DD-RSH-CAM run on LiAgMoO₄ (I4̄) finished: calculated VBM–CBM gap = 6.09 eV
rVV10 run on C₆H₁₄Fe₂N₄O₄Se₂ (P1̄) finished: calculated VBM–CBM gap = 1.43 eV
DFT-HSE06 run on LaCoAlGa (Cmc21), on the lattice of YCoAlGa finished: calculated VBM–CBM gap = 0.00 eV
DFT-PBEsol run on K4Pt2Te3Se (Cm) finished: calculated VBM–CBM gap = 0.74 eV
DFT-r2SCAN run on chalcopyrite AgGaS₂, (110) biaxial strain, ε = +0.8% finished: calculated VBM–CBM gap = 1.51 eV [experiment: unstrained AgGaS2 (I-42d): band gap = 2.7 eV]
HSE12s run on hexagonal U₃O₈, initial space group P6̄2m (remark: doubtful) finished: calculated VBM–CBM gap = 0.00 eV [experiment: U3O8 (Amm2): band gap = 1.89 eV (film, UV-vis spectroscopy)]
DFT-HSE06 run on MgCdSe₂ (C2/m), at the lattice parameters of MgPbSe₂ finished: calculated VBM–CBM gap = 0.92 eV
HSE06@PBE run on ZrO₂ (C2/m) finished: calculated VBM–CBM gap = 6.36 eV [experiment: ZrO2 (monoclinic, P21/c): band gap = 5.83 eV (direct)]